{"formula": "In3O4I", "sg": "P4/mmm", "xc": "GGA-PBE", "cell volume per atom [A^3/atom]": 17.8}
{"formula": "GeSc2SeTe3", "sg": "Imm2", "xc": "GGA-PBEsol", "cell volume per atom [A^3/atom]": 26.8}
{"formula": "lanthanum yttrium aluminum oxide (LaYAl2O6)", "sg": "R32", "case": "-0.5% strain applied along the [0001] axis", "xc": "GGA-PBE", "cell volume per atom [A^3/atom]": 10.8}
{"formula": "tantalum chromium tin germanide (TaCr6Sn2Ge4)", "sg": "P6/mmm", "xc": "GGA-PBE", "cell volume per atom [A^3/atom]": 15.0}
{"formula": "mercury zinc sulfide (HgZnS2)", "sg": "P3m1", "xc": "PET-OMat-S+D3(BJ) (machine-learned potential)", "cell volume per atom [A^3/atom]": 22.5}
{"formula": "intermetallic LiPdGa2", "sg": "Fm-3m", "case": "at 5 GPa", "xc": "LDA", "cell volume per atom [A^3/atom]": 13.1, "experiment": "LiPdGa2 (Fm-3m) at ambient pressure: volume 13.87 Å³/atom (diffraction)"}
{"formula": "alpha-SnO", "sg": "P4/nmm", "case": "+1.5% biaxial strain in the (001) plane", "xc": "r²SCAN+rVV10", "cell volume per atom [A^3/atom]": 17.5, "experiment": "unstrained SnO (P4/nmm): volume 18.13 Å³/atom (296 K, diffraction)"}
{"formula": "intermetallic In2CuSn", "sg": "P4/mmm", "xc": "GGA-PBE", "cell volume per atom [A^3/atom]": 22.3}
{"formula": "B2 NiAl", "sg": "Pm-3m", "case": "-0.8% biaxial strain in the (111) plane", "xc": "LDA", "cell volume per atom [A^3/atom]": 11.3, "experiment": "unstrained NiAl (Pm-3m): volume 11.96 Å³/atom (diffraction)"}
{"formula": "barium lead titanium oxide (BaPbTi2O6)", "sg": "Amm2", "case": "biaxial ε_∥ = +1.5%, (001) plane", "xc": "PET-OMAD-S+D3(BJ) (machine-learned potential)", "cell volume per atom [A^3/atom]": 12.5}
{"formula": "IrCoNiSi6", "sg": "P3m1", "case": "at 4.5 GPa", "xc": "GGA-PBEsol", "cell volume per atom [A^3/atom]": 13.2}
{"formula": "lanthanum manganese silicide (LaMnSi3)", "sg": "P63/mmc", "xc": "GGA-PBE", "cell volume per atom [A^3/atom]": 17.1}
{"formula": "hcp La", "sg": "P63/mmc", "xc": "GGA-PBEsol", "cell volume per atom [A^3/atom]": 34.5, "experiment": "La (Fm-3m): volume 37.03 Å³/atom (diffraction)"}
{"formula": "GaAl2B2As5", "sg": "Imm2", "case": "-3% strain applied along the [100] axis", "xc": "GGA-PBEsol", "cell volume per atom [A^3/atom]": 18.4}
{"formula": "barium scandium niobium oxide (Ba2ScNbO6)", "sg": "Pmm2", "xc": "GGA-PBEsol", "cell volume per atom [A^3/atom]": 13.9}
{"formula": "K2SiF6", "sg": "Fm-3m", "case": "-1% biaxial strain in the (111) plane", "xc": "PET-MAD-S 1.6+D3(BJ) (machine-learned potential)", "cell volume per atom [A^3/atom]": 13.9, "experiment": "unstrained K2SiF6 (Fm-3m): volume 14.99 Å³/atom (diffraction)"}
{"formula": "Sr2Fe2OS2F2", "sg": "I4/mmm", "case": "spin polarisation off", "xc": "GGA-PBE", "cell volume per atom [A^3/atom]": 14.9, "experiment": "Sr2Fe2OS2F2 (I4/mmm): volume 16.32 Å³/atom (293 K, diffraction)"}
{"formula": "Cd4SeSTe2", "sg": "Pm", "case": "biaxial ε_∥ = -2.4%, (001) plane", "xc": "Stillinger-Weber (force field)", "cell volume per atom [A^3/atom]": 29.0}
{"formula": "intermetallic Ag2CuSn", "sg": "Pm", "case": "-1.6% strain applied along the [010] axis", "xc": "PET-MAD-S 1.6 (machine-learned potential)", "cell volume per atom [A^3/atom]": 17.3}
{"formula": "tantalum strontium selenide (TaSrSe2)", "sg": "P-6m2", "xc": "GGA-PBEsol", "cell volume per atom [A^3/atom]": 25.6}
{"formula": "Al2SbBi", "sg": "Pm", "xc": "PET-OMat-S (machine-learned potential)", "cell volume per atom [A^3/atom]": 31.8}
{"formula": "Ruddlesden-Popper Sr2SnO4", "sg": "I4/mmm", "case": "-2% biaxial strain in the (001) plane", "xc": "r²SCAN", "cell volume per atom [A^3/atom]": 14.5}
{"formula": "Mo2SSe3", "sg": "P3m1", "case": "biaxial ε_∥ = -1%, (0001) plane", "xc": "r²SCAN+D3(BJ)", "cell volume per atom [A^3/atom]": 19.5}
{"formula": "copper aluminate (CuAl2O4)", "sg": "Fd-3m", "xc": "PET-OMat-S (machine-learned potential)", "cell volume per atom [A^3/atom]": 9.7, "experiment": "volume 9.40 Å³/atom (diffraction)"}
{"formula": "W4GaS8", "sg": "F-43m", "case": "+1.5% biaxial strain in the (001) plane", "xc": "PET-OMAD-S (machine-learned potential)", "cell volume per atom [A^3/atom]": 17.6}
{"formula": "hexagonal lithium iodide", "case": "biaxial ε_∥ = -2.25%, (0001) plane", "xc": "GGA-PBEsol", "cell volume per atom [A^3/atom]": 31.1, "experiment": "unstrained LiI (Fm-3m): volume 27.00 Å³/atom (diffraction)"}
{"formula": "NiAs-type titanium monotelluride", "xc": "GGA-PBE", "cell volume per atom [A^3/atom]": 21.4, "experiment": "volume 20.34 Å³/atom (diffraction)"}
{"formula": "hcp silver", "sg": "P63/mmc", "xc": "vdW-DF", "cell volume per atom [A^3/atom]": 19.2, "experiment": "volume 17.81 Å³/atom (diffraction)"}
{"formula": "In2Al2PAs3", "sg": "Cm", "case": "-2.4% strain applied along the [010] axis", "xc": "GGA-PBEsol", "cell volume per atom [A^3/atom]": 24.4}
{"formula": "rhombohedral lanthanum aluminate", "sg": "R-3c", "case": "biaxial ε_∥ = +2%, (0001) plane", "xc": "LDA", "cell volume per atom [A^3/atom]": 10.9, "experiment": "unstrained LaAlO3 (R-3c): volume 11.05 Å³/atom (diffraction)"}
{"formula": "zinc selenide (ZnSe)", "xc": "GGA-PBE", "cell volume per atom [A^3/atom]": 23.6, "experiment": "volume 22.76 Å³/atom (diffraction)"}
{"formula": "nickel (Ni)", "xc": "GGA-PBE", "cell volume per atom [A^3/atom]": 10.9, "experiment": "volume 10.94 Å³/atom (293 K, diffraction)"}